Computed values

Na2YInO4 (P2/m, #10), in the Na2YBiO4 lattice | HSE06 | calculated E_gap: 3.5 eV
Rh (R-3m, #166) | HSE06 | calculated E_gap: 0.0 eV; vs lab value: Rh (phase not stated): band gap = 0 eV (a metal, no gap)
Mo4Cu (I4/m, #87) | r2SCAN | average volume per atom: 15 A^3/atom
Pd3In (R-3m) | HSE06 | density of states N(E) averaged over approximately EF ± 0.4 eV: 0.527 states/eV per atom
K2Sn2Se5O (P1, #1) | PBEsol (remark: doubtful: it relaxed to a cell whose proportions differ from the given one's by over 8%) | average volume per atom: 30 A^3/atom
Mg2ZnCdSe4 (Cm, #8), biaxial ε∥ = +2%, (010) plane | PBEsol (remark: without LO-TO splitting) | highest phonon wavenumber at q = 0 (without LO–TO splitting): 284 1/cm
SrZnAs (C2/m, #12) | r2SCAN | calculated minimum vertical band gap: 1.151 eV
Cd3Y6Al2In (Immm, #71) | HSE06 | average volume per atom: 25 A^3/atom
Y2NBi (P4/nmm, #129), biaxial ε∥ = -1%, (110) plane | PBEsol | wavenumber of the lowest-lying optical phonon at the Brillouin zone centre (negative if imaginary): 49.73 1/cm
AgScS2 (P-4m2, #115) | vdW-DF (remark: without LO-TO splitting) | highest phonon wavenumber at q = 0 (without LO–TO splitting): 320 1/cm
MgRh6Si4 (P-6m2) | PET-MAD-S 1.6 (machine-learned potential) | average volume per atom: 14 A^3/atom
WV2Ru5 (Fmm2, #42) | PET-OMAD-S (machine-learned potential) | K0: 278 GPa
NiCu2In4 (R-3m, #166), biaxial ε∥ = +1%, (0001) plane | PET-MAD-S 1.6 (machine-learned potential) (remark: without LO-TO splitting) | highest phonon wavenumber at q = 0 (without LO–TO splitting): 235 1/cm
AgInTe2 (R3m, #160) | PBEsol | average volume per atom: 33 A^3/atom; vs lab value: AgInTe2 (I-42d): volume = 33.02 Å³/atom (diffraction)
In5N3Sb2 (R-3m, #166), in the In5N3As2 lattice | PET-OMat-S (machine-learned potential) (remark: without LO-TO splitting) | highest phonon wavenumber at q = 0 (without LO–TO splitting): 426 1/cm
BaIrNiCu (R3m, #160), biaxial ε∥ = +0.8%, (0001) plane | r2SCAN | average volume per atom: 21 A^3/atom
Hf2PdCu (P4/mmm, #123) | PBEsol | elastic stiffness c13: 135.9 GPa | elastic stiffness c33: 183.8 GPa | elastic stiffness c44: 50.74 GPa | Drude plasma energy ħω_p averaged over directions: 4.789 eV | Drude ħω_p (ab-plane component): 4.730 eV | intraband plasma frequency ωp (E ∥ c): 4.904 eV
Si3Ge2Sn (I-4m2, #119), P = 3 GPa | HSE12s | calculated minimum vertical band gap: 0.675 eV
InGa3P2Sb2 (Amm2, #38) | LDA | calculated E_gap: 0.0 eV
rhombohedral Sb2Te3 (R-3m) | LDA (remark: doubtful: the gap is so narrow that the bands may be crossed or inverted) | calculated minimum vertical band gap: 0.081 eV
SrMgIn4Pd2 (Immm, #71) | HSE06 | wavenumber of the lowest-lying optical phonon at the Brillouin zone centre (negative if imaginary): 64.08 1/cm
Ni2Co3Pd (P-6m2, #187), biaxial ε∥ = -1.5%, (11-20) plane | HSE06 | calculated E_gap: 0.0 eV
Lu2ScInO (P4/mmm, #123) | optB88-vdW | ΔHf: -1.5 eV per atom
CdI2-type SnSe2, biaxial ε∥ = +3%, (0001) plane | evGW0@r2SCAN | calculated E_gap: 1.1 eV; vs lab value: unstrained SnSe2 (CdI2 type, P-3m1): band gap = 0.97 eV (single crystal, 300 K, indirect, forbidden transitions, optical absorption edge)
CrFe2GaC (P4/mmm, #123) | PBEsol | magnetization M: 0.6 μB/atom
Mg2Ni4AsP3 (Amm2, #38) | PBEsol | average volume per atom: 14 A^3/atom
K2BaSrI6 (R3), -1.5% biaxial strain in the (0001) plane | TASK | calculated E_gap: 6.5 eV
K2CdO2 (I4/mmm, #139) | r2SCAN | ΔHf: -1.3 eV per atom
NbSi2 (Cmcm, #63), biaxial ε∥ = +1.2%, (001) plane | HSE06 | calculated E_gap: 0.0 eV; vs lab value: unstrained NbSi2 (P6222): band gap = 0 eV (a metal, no gap)
Al3GaO6 (Pc), +2% uniaxial strain along [010] | HSE06+BSE | refractive index n at 589 nm with electron-hole interaction: 1.925
GaAl3N4 (P-43m, #215), biaxial ε∥ = -0.75%, (001) plane | r2SCAN (remark: without LO-TO splitting) | highest phonon wavenumber at q = 0 (without LO–TO splitting): 734 1/cm
MgSnTe2 (R-3m, #166), P = 0.5 GPa | HSE12s | average volume per atom: 29 A^3/atom